| compound | symmetry | system | method | remark | result | experiment |
|---|---|---|---|---|---|---|
| Ru$_{3}$Pt | Pm$\bar{3}$m | - | rev-vdW-DF2 | - | calculated band gap 0.0 eV | - |
| ordered Ga$_{0.2}$Al$_{0.8}$As | Imm2 | -0.5% [001] uniaxial strain | LDA | - | lowest optical phonon at the zone centre (negative if imaginary) 68.08 cm⁻¹; mean electronic relative permittivity 10.17; long-wavelength refractive index (mean over directions) 3.189 | - |
| Ca6BiSbN2 | Fm-3m | - | LDA | doubtful: the gap is so narrow that the bands may be inverted | hole mass (harmonic mean over directions) 0.097 m_e | - |
| Re$_{3}$Mn$_{3}$In$_{2}$C$_{2}$ | P$\bar{4}$m2 | -1.5% (001) biaxial strain | SCAN | not the ground state | density of states within about 0.2 eV of the Fermi level 0.688 states/eV per atom; spin polarisation near the Fermi level -26.12 %; largest spin moment on one atom 3.173 μB | - |
| TiTaSi | Pnma | - | PBEsol | - | density of states within about 0.4 eV of the Fermi level 0.578 states/eV per atom | - |
| LiNiGa$_{2}$ | Fm$\bar{3}$m | in the LiPtGa$_{2}$ lattice | PBEsol | without LO-TO splitting | highest zone-center phonon 362 cm⁻¹ | - |
| AuAlO$_{2}$ | P4/mmm | - | vdW-DF-cx | doubtful | density of states within about 0.2 eV of the Fermi level 0.313 states/eV per atom | - |
| Be$_{3}$NBi | Pmmm | - | PET-OMat-S (machine-learned potential) | - | bulk modulus 94 GPa | - |
| PtCo3SiS2 | R-3m | at 5 GPa | PBEsol | - | change in volume -3.506 % | - |
| InTlBi$_{2}$ | P3m1 | at 3 GPa | RPBE | - | density of states within about 0.2 eV of the Fermi level 0.063 states/eV per atom | - |
| GeScSb3S7 | P3m1 | -3% uniaxial strain along [0001], other dimensions held | r²SCAN+rVV10 | - | energy relative to the unstrained cell 3.422 meV/atom; uniaxial stress, positive in tension -1.731 GPa | - |
| Th3Ge2 | P4/mbm | - | PBEsol | - | formation energy -0.7 eV per atom | - |
| LiScO$_{2}$ | P6$_{3}$/mmc | - | vdW-DF-C09 | - | volume 12 Å³ per atom | - |
| Li$_{2}$SrGeS$_{4}$ | I$\bar{4}$2m | - | PBE | - | hole mass (harmonic mean over directions) 0.751 m_e | - |
| YNbO$_{4}$ | Cmmm | - | RPBE | - | calculated smallest direct gap 2.516 eV | YNbO4 (C2/c): band gap 4.4 eV (transmittance) |
| YSc$_{4}$InN$_{6}$ | Cm | +2% (100) biaxial strain, out-of-plane dimension fixed | r2SCAN | - | energy relative to the unstrained cell 12.72 meV/atom; mean in-plane stress, positive in tension 8.223 GPa | - |